| compound | space group | system | functional | remark | result | experimental value |
|---|---|---|---|---|---|---|
| Sn2Ge3Si3 | Cm | +1.6% uniaxial strain along [001] | r2SCAN meta-GGA | - | V/N 24.7 Å3/atom | - |
| monoclinic CSi7 | Cm | +1.5% biaxial strain in the (001) plane | WC | - | density of states within about 0.2 eV of the Fermi energy 0.075 states/eV per atom | - |
| 4H-silicon carbide | P63mc | +1.5% biaxial strain in the (0001) plane | DFT (PBE) | without LO-TO splitting | highest-frequency Γ mode without LO–TO splitting 881 1/cm | unstrained SiC (3-layer polytype, F-43m): highest zone-centre phonon 795 cm⁻¹ (Raman) |
| WSe2 (tungsten diselenide) | - | ultrathin sheet | DFT (PBEsol) | without LO-TO splitting | highest-frequency Γ mode without LO–TO splitting 308 1/cm | - |